Computed values

* Y2MgN [P63/mmc]: r2SCAN meta-GGA density 4.06 g/cm³, energy above competing phases 116 meV/atom, cohesive energy 4.60 eV/atom, states at Fermi level 0.47 per eV per atom
* PrRe4Si2 [Pnnm]: DFT (PBE) energy of formation -0.40 eV/atom
* Mn2Pd [I4/mmm]: r2SCAN meta-GGA energy of formation -0.34 eV/atom
* K₂OsSbO₆ [Imma]: a test of r2SCAN's magnetic order (no splitting calculated) mean altermagnetic splitting in HSE06 0.000 eV
* Cs2GeBr6 [Fm-3m]: HSE06 hybrid DFT calculated band gap 2.17 eV
* MgCu₄As₂ [R-3m]: r2SCAN meta-GGA energy of formation -0.13 eV/atom
* CsSbS₂ [Pbcn]: r2SCAN+rVV10 density 3.76 g/cm³, cohesive energy 3.28 eV/atom
* Mn₂O₃ [R-3], transition: Néel: PBE force theorem Curie-Weiss temperature by the force theorem -811 K; vs experiment: Mn2O3 (γ, I41/amd): Curie-Weiss temperature = -150 K (approximate)
* CsAlCr2Se4 [F222]: DFT (PBE) energy of formation -0.70 eV/atom
* ScCuSi [P-6m2]: r2SCAN meta-GGA energy of formation -0.65 eV/atom
* Mg₂ScRuO₆ [P1]: r2SCAN meta-GGA net moment 0.00 μB/atom
* LaIrZn [P-62m]: r2SCAN meta-GGA volume 20.8 Å³/atom
* GaMoO₃ [P-1]: r2SCAN meta-GGA calculated band gap 1.91 eV
* LaCoO₃ [P6₃mc]: DFT (PBE) density 6.69 g/cm³, energy above competing phases 33 meV/atom, cohesive energy 5.92 eV/atom; vs experiment: LaCoO3 (R-3c): density = 7280 kg/m³ (298 K, theoretical density from lattice constants)
* ordered MnCr₂Te₃.₅Se₀.₅ [R3m]: r2SCAN meta-GGA energy of formation -0.55 eV/atom
* La2ZnPtO6 [P21/c]: r2SCAN meta-GGA energy of formation -2.46 eV/atom
* Na2Se [I41/acd]: r2SCAN+rVV10 volume 24.4 Å³/atom; vs experiment: Na2Se (Fm-3m): volume = 26.31 Å³/atom (diffraction)
* NiB [I4₁/amd]: r2SCAN meta-GGA volume 7.9 Å³/atom; vs experiment: NiB (Cmcm): volume = 8.02 Å³/atom (diffraction)
* GdAuBi [P6₃/mmc]: r2SCAN meta-GGA density 11.74 g/cm³, energy above competing phases 33 meV/atom, cohesive energy 4.03 eV/atom, states at Fermi level 0.04 per eV per atom
* MnFeCl₆ [P1]: r2SCAN+U+rVV10 density 2.89 g/cm³, energy above competing phases 5 meV/atom
* Na₂PbSiO₅ [P4/nmm]: r2SCAN meta-GGA net moment 0.00 μB/atom
* KVN₂ [I-42d]: DFT (PBE) volume 16.4 Å³/atom
* Ba3FeO5 [I4/mcm]: DFT (PBE) volume 17.6 Å³/atom
* VO [Cmcm]: r2SCAN meta-GGA volume 9.7 Å³/atom; vs experiment: VO (Fm-3m): volume = 8.57 Å³/atom (diffraction)
* Ba₂PtO₂ [I4/mmm]: HSE06 hybrid DFT energy of formation -2.04 eV/atom
* NiMnF4 [I4/mcm]: r2SCAN+U calculated least direct gap 2.87 eV
* Zr4MoBeSi2 [I4/mcm]: r2SCAN meta-GGA bulk modulus 142 GPa
* K2Ag4Cr3O12 [P1]: r2SCAN+U energy of formation -1.41 eV/atom
* KCrF₂ [I4/mcm]: r2SCAN+U net moment 0.00 μB/atom
* Gd₃Nb₂B₁₀ [P6/mmm]: DFT (PBE) volume 10.9 Å³/atom
* NdBi₂O₄Cl [P4/mmm], temperature: 300: r2SCAN+rVV10 lattice thermal conductivity in its best direction at 300 K by the Boltzmann equation in r2SCAN 10.09 W/(m K), mean lattice thermal conductivity with one isotope of each element at 300 K by the Boltzmann equation in r2SCAN 7.30 W/(m K), share of the heat-carrying phonons' scattering that is by four-phonon collisions at 300 K by the Boltzmann equation in r2SCAN 9 %, free path beyond which half of the heat is carried at 300 K by the Boltzmann equation in r2SCAN 29.5 nm
* RbMn2AlO6 [P-31c]: r2SCAN+rVV10 density 3.79 g/cm³, energy above competing phases 9 meV/atom, cohesive energy 5.29 eV/atom